DFT results

Compound & Space group & Method & Cell volume per atom [Å³/atom] & measured \\
\hline
monoclinic NbO(PO4) & - & HSE06 hybrid DFT & 14.4 & volume 14.10 Å³/atom (diffraction) \\
Ca2Ga2O5 & Ima2 & HSE06 hybrid DFT & 12.1 & - \\